Computed values

Ge1 N1 Ti2 (R-3m); MS-PBEl; volume: 13 Å³ per atom
FeAu2Sb (I4/mmm); r2SCAN (remark: not the ground state); volume: 18 Å³ per atom
Ni1 Sn1 (P6<sub>3</sub>/mmc), -1.5% uniaxial strain parallel to [0001]; HSE06; volume: 17 Å³ per atom; vs experimental value: unstrained Ni1 Sn1 (P63/mmc): volume = 18.18 Å³/atom (diffraction)
Ag1 Pd1 (Pm-3m); PBEsol; volume: 16 Å³ per atom
ordered In<sub>0.75</sub>Ga<sub>0.25</sub>P<sub>0.25</sub>Sb<sub>0.75</sub> (Pm); r2SCAN; volume: 31 Å³ per atom
Cu3 In1 Mg3 (R-3m); LDA; volume: 17 Å³ per atom
Ba4Ge3O10 (I4/mmm), +1.5% uniaxial strain along [110]; optPBE-vdW; volume: 14 Å³ per atom
Rh5 Ti1 (Cmmm), -2% uniaxial strain parallel to [001]; HISS; volume: 13 Å³ per atom
Ga1 Ir1 Mg1 (I4mm), (001) plane strained biaxially by +1%; vdW-DF3-opt2; volume: 15 Å³ per atom
Re1 S3 Se1 W1 (P3m1); LDA; volume: 17 Å³ per atom
I1 K2 Na1 O1 (P4/mmm); HSE06; volume: 27 Å³ per atom
Au1 Ba2 Br1 O2 (R-3m); PBEsol; volume: 26 Å³ per atom